## WMo2Ru5 (space group Fmm2)
DFT-r2SCAN results
cell volume per atom: 14.3 Å³ per atom

## Ag3Al2Ni3 (space group Pmm2, No. 25)
DFT-r2SCAN results
cell volume per atom: 13.8 Å³ per atom

## BaAg2VSe2S2 (space group C2)
DFT-PBEsol results
cell volume per atom: 23.9 Å³ per atom

## L12 Cu3Pd (space group Pm-3m, No. 221)
MACE-MPA-0 (machine-learned potential) results
cell volume per atom: 12.9 Å³ per atom
experiment: volume 12.56 Å³/atom (diffraction)

## BaO2Tl2 (space group R-3m, No. 166)
r²SCAN+D3(BJ) results
cell volume per atom: 22.4 Å³ per atom

## IOPu (space group P4/nmm, No. 129)
DFT-PBEsol results
cell volume per atom: 23.9 Å³ per atom
experiment: volume 24.97 Å³/atom (diffraction)

## MgSe2Sr (space group R-3m, No. 166)
PET-MAD-S 1.6 (machine-learned potential) results
cell volume per atom: 25.3 Å³ per atom

## AuPdSc2 (space group P4/mmm, No. 123)
DFT-r2SCAN results
cell volume per atom: 18.6 Å³ per atom

## B4CoFeNi6 (space group Amm2, No. 38)
PET-OMat-S (machine-learned potential) results
cell volume per atom: 8.7 Å³ per atom

## AgHfZn (space group P4/nmm, No. 129)
SevenNet-0 (machine-learned potential) results
remark: doubtful: it relaxed to a cell whose proportions differ from the given one's by over 8%
cell volume per atom: 18.3 Å³ per atom

## Rh5Ta4 (space group I4/mmm, No. 139)
PET-OMat-S (machine-learned potential) results
cell volume per atom: 15.8 Å³ per atom

## As2Au3CsRb2 (space group C2/m, No. 12)
PET-MAD-S 1.6 (machine-learned potential) results
cell volume per atom: 31.0 Å³ per atom

## CuInS2 (space group Pna21, No. 33)
PET-OMat-S (machine-learned potential) results
cell volume per atom: 21.7 Å³ per atom
experiment: CuInS2 (I-42d): volume 21.22 Å³/atom (diffraction)

## Cs2PtF6 (space group P-3m1)
DFT (LDA) results
cell volume per atom: 16.7 Å³ per atom

## Fe4NiPd3 (space group C2/m, No. 12)
SevenNet-0 (machine-learned potential) results
cell volume per atom: 12.9 Å³ per atom

## N2SiSn (space group Ima2, No. 46)
DFT-PBEsol results
cell volume per atom: 12.5 Å³ per atom

## Cu3Ga2Y (space group P63/mmc, No. 194)
r²SCAN+rVV10 results
cell volume per atom: 15.8 Å³ per atom

## Fe3Al (space group Immm)
DFT-r2SCAN results
remark: doubtful: it relaxed to a cell whose proportions differ from the given one's by over 8%
cell volume per atom: 12.1 Å³ per atom

## Bi7O4S8Sc (space group I4mm, No. 107)
rev-vdW-DF2 results
cell volume per atom: 21.6 Å³ per atom

## La3BiTe2 (space group C2/m)
HISS results
cell volume per atom: 34.7 Å³ per atom

## Hf5O2TiZr2 (space group I4/mmm, No. 139)
DFT-PBEsol results
cell volume per atom: 17.3 Å³ per atom

## Ag2Ti (space group P6/mmm, No. 191)
DFT-PBEsol results
cell volume per atom: 16.5 Å³ per atom

## BiFrNa2 (space group Pmmn, No. 59)
r²SCAN+D3(BJ)-ATM+SOC results
cell volume per atom: 41.0 Å³ per atom

## Cd2HgSe2Te (space group P3m1, No. 156)
PET-OMAD-S (machine-learned potential) results
cell volume per atom: 30.3 Å³ per atom

## Hf2ZrRu3Co3Al3 (space group Imm2)
vdW-DF3-opt1 results
cell volume per atom: 14.2 Å³ per atom

## Sr2PtAuAl12 (space group I4/mmm)
r²SCAN-L results
cell volume per atom: 20.0 Å³ per atom

## Mo4Nb5W (space group P4/mmm, No. 123)
PET-OMAD-S (machine-learned potential) results
cell volume per atom: 16.3 Å³ per atom

## Ga2O4SSb2Se (space group I4mm, No. 107)
GAM results
cell volume per atom: 17.2 Å³ per atom

## In7GaSe8 (space group Cm)
MACE-MPA-0+D3(BJ) (machine-learned potential) results
cell volume per atom: 29.4 Å³ per atom

## Ag3Au4Sn2 (space group C2/m, No. 12)
DFT-r2SCAN results
cell volume per atom: 18.8 Å³ per atom

## In2NbRh3 (space group P4/mmm, No. 123)
DFT-r2SCAN results
cell volume per atom: 16.2 Å³ per atom

## Pt4S3Se5 (space group Cm, No. 8)
r²SCAN+D3(BJ)-ATM results
cell volume per atom: 20.6 Å³ per atom